Calculated properties

At the HSE06 level, orthorhombic BaCuO2 (barium cuprate) (#62) shows an average volume per atom of 16.2 Å³ per atom.
At the r2SCAN level, monoclinic GdTa3O9 (#11) shows an average volume per atom of 12.6 Å³ per atom.
At the r²SCAN+U level, triclinic MgTi3O4 (#2) shows an average volume per atom of 10.7 Å³ per atom.
At the r²SCAN+rVV10 level, triclinic Si3As2Se3 (#1) shows an average volume per atom of 25.1 Å³ per atom.
At the r2SCAN level, tetragonal MgTa2Mn (#123) shows an average volume per atom of 16.8 Å³ per atom.
At the r2SCAN level, GeSe3 (P43) shows an average volume per atom of 27.9 Å³ per atom.
At the r²SCAN+rVV10 level, trigonal Sc2Te2Se (#151) shows an average volume per atom of 27.6 Å³ per atom.
According to r2SCAN, cubic BaSrYNbO6 (#216) has an average volume per atom of 14.8 Å³ per atom.
At the r2SCAN level, tetragonal Ba2V4As3Te (#123) shows an average volume per atom of 23.2 Å³ per atom.
According to r²SCAN+rVV10, hexagonal CoRuWTe6 (#186) has an average volume per atom of 24.6 Å³ per atom.
At the r²SCAN+U level, orthorhombic CsV2F6 (#74) shows an average volume per atom of 16.1 Å³ per atom.
When V2O5 (Pmmn) is measured, the volume is 12.91 Å³/atom (diffraction). According to r²SCAN+rVV10, B-vanadia (#15) has an average volume per atom of 10.1 Å³ per atom.
According to r²SCAN+U+rVV10, rhombohedral Co2B6O9F3(NO3) (#146) has an average volume per atom of 10.0 Å³ per atom.
According to r2SCAN, La2NbAg (Fm-3m) (no spin) has an average volume per atom of 26.1 Å³ per atom.
According to r2SCAN, orthorhombic Ca2Si (dicalcium silicide) (#57) has an average volume per atom of 29.9 Å³ per atom.
At the r2SCAN level, monoclinic CsLiFeCrV2O9 (#11) shows an average volume per atom of 15.0 Å³ per atom.
At the r²SCAN+rVV10 level, triclinic MgAuScSiS4 (#1) shows an average volume per atom of 20.3 Å³ per atom.
According to r²SCAN+rVV10, triclinic RhMo2Te4 (#2) has an average volume per atom of 25.2 Å³ per atom.
According to r²SCAN+rVV10, LaNbS4 (P-1) has an average volume per atom of 21.6 Å³ per atom.
At the r2SCAN level, hexagonal Ti2Pb (#194) shows an average volume per atom of 19.1 Å³ per atom.
At the r²SCAN+rVV10 level, cubic Mg3SbN (#221) shows an average volume per atom of 16.3 Å³ per atom.
According to r²SCAN+rVV10, MgMnTa2Se6 (R3) has an average volume per atom of 22.0 Å³ per atom.
According to r²SCAN+rVV10, orthorhombic YSbS3 (#62) (non-spin-polarized) has an average volume per atom of 22.0 Å³ per atom.
At the r2SCAN level, orthorhombic TaSiO4 (#51) shows an average volume per atom of 12.6 Å³ per atom.
At the r²SCAN+rVV10 level, trigonal LaMn2SnBi5 (#156) shows an average volume per atom of 29.6 Å³ per atom.
According to r2SCAN, trigonal WTc2Co9 (#164) (non-spin-polarized) has an average volume per atom of 11.1 Å³ per atom.
According to r2SCAN, monoclinic Sr2AlSbO5 (#14) has an average volume per atom of 15.9 Å³ per atom.
According to r²SCAN+U, trigonal CaNiMoO6 (#149) has an average volume per atom of 12.0 Å³ per atom.
According to r2SCAN, orthorhombic Sr2RhSe3F (#29) has an average volume per atom of 23.6 Å³ per atom.
According to r²SCAN+rVV10, monoclinic ZnGeSiO5 (#13) has an average volume per atom of 14.7 Å³ per atom.
At the r2SCAN level, ScZr3N5 (P-1) shows an average volume per atom of 13.3 Å³ per atom.
According to r2SCAN, monoclinic Co2Al9 (#14) has an average volume per atom of 14.7 Å³ per atom.